ZnO (Pa-3) was studied in r²SCAN, where its calculated band-gap energy equals 0.72 eV. In experiments on ZnO (P63mc), the band gap is 3.2 eV (300 K).
VFe (I4/mcm) was studied in PBEsol, where its elastic shear modulus equals 52 GPa and its E equals 145 GPa. In the lab, VFe (Pm-3m) shows a shear modulus of 65.6 GPa (ultrasonic pulse-echo).
Within r²SCAN, Sr3RuSb3 (P1) is found to have a volume of 31.8 Å3/atom.
Within r²SCAN, FeSn2Zr (Cmcm, No. 63) is found to have a volume of 19.7 Å3/atom.
BiMoO3 (P1, No. 1) was studied in r2SCAN+rVV10, where its ΔE_f equals -1.73 eV/atom.
Within PBEsol+DMFT at 600 K with a fixed double counting, paramagnetic, Te3Ti2 (C2/m, No. 12) (double counting: fixed, bands: pbesol, kelvin: 600) is found to have a charge gap of the paramagnetic DMFT solution of 0.0 eV, a DFT+DMFT mass enhancement factor of 1.44, a Sommerfeld constant per formula unit calculated within DMFT of 15.6 mJ/(mol K²), a largest long-time local moment (z component, paramagnetic DMFT) of 0.47 μ_B and a largest single-axis instantaneous local moment from dynamical mean-field theory of 1.69 μ_B.
Within r²SCAN, LaMn2V (P3, No. 143) is found to have a ΔE_f of -0.07 eV/atom.
AmLa5PuTh8 (P3m1, No. 156) was studied in r²SCAN, where its incompressibility equals 36 GPa.
Within r²SCAN, AlGeMnSm (Cmcm, No. 63) is found to have an incompressibility of 80 GPa.
Within r²SCAN, AgCMo6 (R-3m, No. 166) is found to have a ΔE_f of 0.36 eV/atom.
dipotassium oxide (K2O) (P63/mmc, No. 194) was studied in r²SCAN, where its calculated band-gap energy equals 3.02 eV.
The (10-12) surface of NbMn2AlC2 (P63/mmc) was studied in r²SCAN, where its vacuum work function equals 4.09 eV.
the (2 0 1) F5FeMn surface (Pmma, No. 51) was studied in r2SCAN+U, where its specific surface energy equals 0.43 J/m2.
Within r2SCAN+rVV10, AlNiS4Sc (Cc, No. 9) is found to have a ρ of 3.44 g cm⁻³, a formation energy with respect to competing phases of 43 meV per atom and a cohesive energy per atom of 4.94 eV/atom.
Within r2SCAN+D4, As2Sb4Te3 (R-3m, No. 166) is found to have a volume of 30.6 Å3/atom.
Within r²SCAN, Si5Y2 (P1, No. 1) is found to have a ΔE_f of -0.50 eV/atom.